First-principles data

Calculations on Ag1 N2 Pd1 (space group R-3m) with HSE06 hybrid DFT yield a mean atomic volume of 12 Å^3/atom.
With GGA-PBEsol, we obtain for Al1 C1 W2 (space group P63/mmc) a mean atomic volume of 13 Å^3/atom.
With DFT-LDA, we obtain for Al1 Ga1 In2 P4 (space group Cm) a mean atomic volume of 22 Å^3/atom.
With SOGGA, we obtain for Al2 Mo1 Rh1 Ru2 (space group P4mm) a mean atomic volume of 13 Å^3/atom.
With GGA-PBEsol, we obtain for Ga1 Ge2 La1 Ti1 (space group I-4m2) a mean atomic volume of 20 Å^3/atom.
Calculations on Ir1 Ni3 Y2 (space group R-3m) with rVV10 yield a mean atomic volume of 16 Å^3/atom.
Calculations on phenacite-type Ge3N4 with GGA-PBEsol yield a mean atomic volume of 12 Å^3/atom.
Calculations on wolframite-type ScTaO4 ((010) plane strained biaxially by +0.75%) with GGA-PBEsol yield a mean atomic volume of 12 Å^3/atom.
With HSE06+D3(BJ), we obtain for Tl2Ga2Se3Te (space group R3m) (+2.4% biaxial strain in the (0001) plane) a mean atomic volume of 28 Å^3/atom.
Calculations on Li2 O3 Pt1 (space group C2/m) (external pressure of 10 GPa) with r2SCAN+D3(BJ) yield a mean atomic volume of 8 Å^3/atom.
With GAM, we obtain for stannite Cu2HgGeS4 a mean atomic volume of 21 Å^3/atom. Experiment gives it a volume of 19.84 Å³/atom (diffraction).
Calculations on ordered TiSi0.5Ge0.5 (space group Pm) with HSE12s yield a mean atomic volume of 15 Å^3/atom.
Calculations on Mg5Se2Te3 (space group I-4m2) (-0.8% uniaxial strain along [001]) with r2SCAN meta-GGA yield a mean atomic volume of 31 Å^3/atom.
Calculations on In2 Sc3 Te6 Tl1 (space group C2/m) with r2SCAN meta-GGA yield a mean atomic volume of 31 Å^3/atom.
Calculations on Br2 I1 In1 (space group Cm) with r2SCAN+D3(BJ) yield a mean atomic volume of 35 Å^3/atom.
With r2SCAN meta-GGA, we obtain for As1 La2 Pt2 Sb1 (space group C2/m) a mean atomic volume of 24 Å^3/atom.